DFT results

Task: estimate the DFT-HSE06 result for delafossite TaCuN2 (R-3m).
Answer: theoretical smallest direct gap 1.75 eV and theoretical energy gap including spin-orbit interaction 1.45 eV
Experimentally, TaCuN2 (R-3m) has an optical gap of 1.5 eV (powder, diffuse reflectance).

Task: estimate the r²SCAN+rVV10 result for the B2SO6(010) surface (Cc).
Answer: IP 8.64 eV

Task: estimate the DFT-r2SCAN result for Zr4GaC3 (P63/mmc).
Answer: shear elastic modulus 125 GPa and elastic modulus (E) 301 GPa

Task: estimate the DFT-r2SCAN result for the potassium platinum carbide K2PtC2 (P-3m1).
Answer: E_form -0.18 eV/atom

Task: estimate the r²SCAN+rVV10 result for a neutral cesium-site vacancy in Cs3TeSe (P-6) (Cs-rich chemical potentials).
Answer: formation energy 2.94 eV

Q: What does DFT-HSE06 give for La16O25 (P1)?
A: The theoretical smallest direct gap is 4.92 eV and the theoretical energy gap including spin-orbit interaction is 4.85 eV.

Task: estimate the r²SCAN+rVV10 result for the (20-1) face of barium palladium hydride Ba2PdH4 (P21/m).
Answer: IP 2.55 eV

Task: estimate the DFT-HSE06 result for CdCaGe2N4 (Pc).
Answer: theoretical Eg 2.73 eV

Q: What does DFT-r2SCAN give for the (0001) face of radium palladium oxide Ra9Pd6O2 (R-3)?
A: The surface formation energy is 0.40 J m-2.

Q: What does DFT-r2SCAN give for Sb4SiS8 (F-43m)?
A: The shear elastic modulus is 3 GPa and the elastic modulus (E) is 9 GPa.

Task: estimate the DFT-r2SCAN result for a dilute O impurity in rhenium technetium carbide Re4TcC3 (P3m1).
Answer: heat of solution of oxygen on the carbon sublattice -0.28 eV, enthalpy of solution of O substituting for C at the solubility limit 2.16 eV and volume change per O atom substituting for C 0.6 Å^3

Task: estimate the G0W0 with spin-orbit coupling result for BiLaO2S (I4mm).
Answer: theoretical Eg 2.62 eV

Q: What does r²SCAN+rVV10 give for the GaBS2(10-13) surface (P63mc) (remark: may be polar)?
A: The surface formation energy is 0.52 J m-2.

Task: estimate the DFT-HSE06 result for the thallium barium indium oxide TlBa4In3O10 (Pma2).
Answer: theoretical Eg 1.74 eV

Q: What does DFT-r2SCAN give for BaPdSnS4 (I4/mcm)?
A: The magnetization M is 0.00 μ_B/atom.

Task: estimate the r²SCAN+rVV10 result for arsenopyrite-type RuSbTe (P21/c).
Answer: shear elastic modulus 83 GPa and elastic modulus (E) 203 GPa

Q: What does r²SCAN+rVV10 give for the TcZnO3F3(11-20) surface (R3)?
A: The electron affinity at the semilocal level is 6.41 eV and the ionization potential (semilocal DFT) is 9.10 eV.

Task: estimate the r²SCAN+rVV10 result for the K-Pt-Bi compound KPtBi (I4/mmm).
Answer: B0 27 GPa

Q: What does DFT-PBEsol give for the lanthanum aluminum nitride LaAl2N3 (Cmc21)?
A: The theoretical smallest direct gap is 1.97 eV and the theoretical energy gap including spin-orbit interaction is 1.73 eV.

Q: What does DFT-r2SCAN give for the rubidium gallium sulfide RbGaS2 (C2/c)?
A: The density is 3.43 g/cm^3, the energy above the convex hull of competing phases is -78 meV per atom and the cohesive energy of the solid is 3.62 eV/atom.

Task: estimate the DFT-r2SCAN result for Y3HfZn10 (Immm).
Answer: shear elastic modulus 42 GPa and elastic modulus (E) 107 GPa

Task: estimate the DFT-r2SCAN result for Ni3Lu4Si3I (P63/mmc).
Answer: V/N 19.4 Å³ per atom

Q: What does vdW-DF-cx give for the scandium tantalum sulfide Sc2TaS6 (R-3)?
A: The E_form is -1.42 eV/atom.

Task: estimate the DFT-r2SCAN result for the (111) face of zinc tantalum oxide Zn3Ta2O8 (C2/c).
Answer: surface formation energy 0.90 J m-2

Q: What does DFT-r2SCAN give for ordered Hf0.5Zr0.5AlCN (R-3m)?
A: The electronic dielectric permittivity εel (r2SCAN meta-GGA) is 10.84.

Q: What does DFT-HSE06 give for Ga5In3O9N2 (P3m1)?
A: The theoretical Eg is 2.39 eV.

Q: What does DFT-r2SCAN give for the (11-21) face of erbium copper zinc oxide ErCuZn2O4 (P-3m1)?
A: The surface formation energy is 1.16 J m-2.

Q: What does DFT-r2SCAN give for the Ta-Ni compound TaNi (Cmcm)?
A: The degree of current spin polarization (negative when minority-spin dominated) is 0.00 %, the smallest unscreened plasma frequency for any polarisation direction is 2.82 eV, the largest principal plasma frequency is 4.02 eV, the ρ × λ is 12.3 10⁻¹⁶ Ω m², the best-axis ρλ product is 10.1 10⁻¹⁶ Ω m² and the resistivity–mean free path product along the least favorable axis is 19.0 10⁻¹⁶ Ω m².

Q: What does DFT-r2SCAN give for the nickel oxide Ni8O7 (P-3m1)?
A: The E_form is -1.03 eV/atom.

Q: What does DFT-r2SCAN give for Na7O2(PO4) (Pna21)?
A: The magnetization M is 0.00 μ_B/atom.

Task: estimate the the study of a defect (r²SCAN+rVV10, against HSE06's band edges) result for zinc-site lithium in CrZn4N4S (I-4).
Answer: defect formation enthalpy at mid-gap EF under the growth conditions most favourable to the defect 1.33 eV

Task: estimate the r²SCAN+rVV10 result for Ca8O9 (Immm).
Answer: density 3.34 g/cm^3, energy above the convex hull of competing phases 71 meV per atom and cohesive energy of the solid 5.57 eV/atom